{"formula": "Ba2AgAuIn", "sg": "Pmmm", "case": "1 + 1 superlattice", "xc": "DFT (PBEsol)", "volume [Å³/atom]": 30}
{"formula": "Ca2MoSeO8", "sg": "P2/c", "case": "2 + 2 superlattice", "xc": "DFT (PBEsol)", "volume [Å³/atom]": 13}
{"formula": "MnNbCo4", "sg": "F-43m", "case": "periodic 1/1 multilayer", "xc": "DFT (PBEsol)", "volume [Å³/atom]": 12}
{"formula": "Rb2Pt3Se4", "sg": "Fmmm", "xc": "r2SCAN meta-GGA", "volume [Å³/atom]": 28}
{"formula": "HfPd2Cu", "sg": "P4/mmm", "xc": "PET-OMAD-S (machine-learned potential)", "volume [Å³/atom]": 15}
{"formula": "BaCu2O2", "sg": "I41/amd", "xc": "DFT (PBEsol)", "volume [Å³/atom]": 16, "experiment": "volume = 16.48 Å³/atom (diffraction)"}
{"formula": "Mg2YSi2", "sg": "I4/mmm", "xc": "r2SCAN meta-GGA", "volume [Å³/atom]": 20}
{"formula": "Fe3Cd", "sg": "Pm-3n", "xc": "optPBE-vdW", "volume [Å³/atom]": 14}
{"formula": "AgHgAlGaO4", "sg": "P3m1", "case": "1 + 1 superlattice", "xc": "DFT (PBEsol)", "volume [Å³/atom]": 12}
{"formula": "YScAu2Cd2", "sg": "P4/mmm", "case": "periodic 3/3 multilayer", "xc": "PET-OMat-S (machine-learned potential)", "volume [Å³/atom]": 21}
{"formula": "Ti2Pd2SiGe", "sg": "Pmc21", "case": "periodic 4/4 multilayer", "xc": "DFT (PBEsol)", "volume [Å³/atom]": 15}
{"formula": "Ta2NbMo3", "sg": "R-3m", "xc": "HSE06 hybrid DFT", "volume [Å³/atom]": 17}
{"formula": "NaAgCdS2", "sg": "P3m1", "xc": "AM05", "volume [Å³/atom]": 21}
{"formula": "LaYCo2Bi4", "sg": "P4/nmm", "case": "periodic 2/2 multilayer", "xc": "MACE-MPA-0 (machine-learned potential)", "volume [Å³/atom]": 25}
{"formula": "Ti2MoCu", "sg": "P4/mmm", "xc": "BEEF-vdW", "volume [Å³/atom]": 15}
{"formula": "K2ScInO4", "sg": "P-6m2", "case": "2 + 2 superlattice", "xc": "HSE06 hybrid DFT", "volume [Å³/atom]": 14}